compound, space group, method, volume [Å³/atom], experiment
Al1 Sb1 Se1 Zn1, R3m, DFT-HSE06, 26.4, -
Mg1 N1 O2 Ta1, Cc, r²SCAN+rVV10, 11.1, -
HfH, P42/mmc, DFT-r2SCAN, 12.4, -
La4Si2PSe2, P-3m1, DFT-PBEsol, 25.1, -
Na2Si3O7 (disodium trisilicate), Cmc21, r²SCAN+rVV10, 13.6, -
ordered Zr0.5Ti0.5O2, Pc, DFT-r2SCAN, 11.0, -
YbRh2Si2, I4/mmm, DFT-PBE, 16.5, -
ZrNF (zirconium nitride fluoride), R-3m, r²SCAN+rVV10, 11.7, -
Co1 O4 V1, Cmmm, DFT-HSE06, 9.0, -
Li1 Se1, P63/mmc, DFT-r2SCAN, 19.3, -
Ga1 Hg1 In1 Te4, I-4, DFT-r2SCAN, 34.1, -
RbBS4, C2/c, r²SCAN+rVV10, 24.7, -
Mo1 Ni1 P2, P63/mmc, DFT-r2SCAN, 13.4, -
BeO (beryllium monoxide), P63/mmc, DFT-r2SCAN, 8.4, BeO (P63mc): volume 6.90 Å³/atom (diffraction)
F9 Hg6 P1 Te4, R3, DFT-r2SCAN, 29.6, -
Al1 Au2 Th2, P4/mbm, DFT-r2SCAN, 24.4, -
GaPO4 (gallium(III) phosphate), Pnma, DFT-r2SCAN, 10.8, "GaPO4 (P3121): volume 12.74 Å³/atom (293 K, diffraction)"
Pt2 Sb1 Tl1, P-6m2, DFT-r2SCAN, 21.0, -
ordered Ga0.5Al0.5Cl2, Pnna, r²SCAN+D4, 26.6, -
VRh2B2, P31, DFT-r2SCAN, 10.5, -
H6 Lu1 Rh1, F-43m, DFT-r2SCAN, 9.3, -
Na4IrGe, I422, DFT-r2SCAN, 23.4, -
ordered GaSn0.5Si0.5S3, P1, r²SCAN+rVV10, 23.0, -
Sn2(PO4)Cl, Ama2, DFT-r2SCAN, 17.9, volume 17.37 Å³/atom (diffraction)
Ir1 Sc2, Pnma, DFT-r2SCAN, 19.9, -
Ar2BiScF6, Fm-3m, DFT-r2SCAN, 16.3, -
MoO2Cl2 (dichlorodioxomolybdenum(VI)), Cc, r²SCAN+D4, 21.2, -
Ca2ZnWO6, P21/c, r²SCAN+rVV10, 11.5, -
Bi2 Cl1 O4 Y1, P4/mmm, DFT (LDA), 15.8, volume 16.46 Å³/atom (diffraction)
NaZn3ScS5, R3m, DFT-r2SCAN, 19.9, -
Ir1 Si1 Sr1, P4/nmm, DFT-r2SCAN, 24.7, -
Na2 S3 Si1, Cmc21, DFT-r2SCAN, 23.9, -